Within DFT-r2SCAN, MgScPt (I4mm) (on the lattice of MgScNi) is found to have an electronic DOS in a window of about ±0.2 eV centered on the Fermi energy of 0.546 states/eV per atom, a mean Fermi velocity ⟨v_F⟩ of 5.362 10⁵ m/s, a direction-averaged Drude plasma frequency of 5.396 eV, an in-plane Drude plasma frequency of 5.211 eV, an unscreened plasma frequency along c of 5.750 eV and a product of resistivity and electron mean free path, averaged over directions of 10.95 10⁻¹⁶ Ω m².

Within HSE12s, C15 CaAl2 (Fd-3m) is found to have a computed energy band gap of 0.00 eV.

KGaSnS4 (#82) ((001) plane strained biaxially by +1.5%, remaining dimensions unchanged) was studied in DFT-r2SCAN, where its ε_s equals 7.6.

Within AM05, InAl3P4 (P3m1) is found to have a cell volume per atom of 21.7 Å^3/atom.

CoB (#62) ((010) plane strained biaxially by +3%, remaining dimensions unchanged) was studied in DFT-HSE06 (remark: without LO-TO splitting), where its maximum zone-center phonon frequency (no LO-TO splitting) equals 713 1/cm.

Within DFT-r2SCAN, CsAuHgTe2 (#67) is found to have a cell volume per atom of 38.0 Å^3/atom.

Within DFT-r2SCAN, K2MgSnTe4 (I-42m) is found to have a lowest optical phonon frequency at Γ (imaginary shown as negative) of 56.73 1/cm.

Within DFT-PBEsol, CoNiB2 (#38) (remark: without LO-TO splitting) is found to have a maximum zone-center phonon frequency (no LO-TO splitting) of 756 1/cm.

Within MACE-MPA-0 (machine-learned potential), CdZn4S3Se2 (#160) is found to have an E_form of -0.73 eV per atom.

Within DD-RSH-CAM, Cs2SrPb2Se4 (#12) ((001) plane strained biaxially by -1.5%, remaining dimensions unchanged) is found to have a computed energy band gap of 2.06 eV.

ScHfNO2 (#24) was studied in DFT-r2SCAN, where its E_form equals -3.06 eV per atom.

Within LDA+SOC, Pt (#194) is found to have a cell volume per atom of 14.8 Å^3/atom. Experimentally, Pt (Fm-3m) has a volume of 15.09 Å³/atom (diffraction).

Within HISS+SOC, TaPd2Al (P4/mmm) is found to have a lowest optical phonon frequency at Γ (imaginary shown as negative) of 119.0 1/cm.

La2LuO3 (#164) was studied in DFT-PBEsol, where its cell volume per atom equals 15.1 Å^3/atom.

TiMn2Ga (#225) (in the WMn2Ga lattice) was studied in DFT-PBEsol, where its electronic DOS in a window of about ±0.2 eV centered on the Fermi energy equals 0.555 states/eV per atom, its mean Fermi velocity ⟨v_F⟩ equals 1.972 10⁵ m/s, its spin polarisation near the Fermi level equals -84.75 % and its largest local spin magnetic moment μ_spin equals 1.747 μB.

Li2BaCaSb2 (#164) was studied in DFT (LDA), where its cell volume per atom equals 25.9 Å^3/atom.

Co2AgGa2 (#164) was studied in DFT-PBEsol, where its E_form equals 0.07 eV per atom.

Within PET-OMat-S (machine-learned potential), SrAu2Sn2 (#11) is found to have an E_form of -0.58 eV per atom.

Within PET-OMAD-S (machine-learned potential), Y2HfTi3Ir4 (#21) is found to have a cell volume per atom of 19.3 Å^3/atom.

Within DFT-r2SCAN, Mg3Cu2In (#123) ((001)-plane biaxial strain: +0.75%) is found to have a cell volume per atom of 17.8 Å^3/atom.

Within MACE-MPA-0 (machine-learned potential), LaPtZn2 (#160) is found to have a bulk modulus of 67 GPa.

Within DFT-HSE06, Hf5Ta (#189) is found to have a lowest optical phonon frequency at Γ (imaginary shown as negative) of 84.18 1/cm.

TaNb3PN3 (#8) was studied in DFT (LDA), where its cell volume per atom equals 11.7 Å^3/atom.

Within DFT-PBEsol, InGaAl2P4 (#111) (+2.4% strain applied along the [001] axis) is found to have a cell volume per atom of 21.7 Å^3/atom.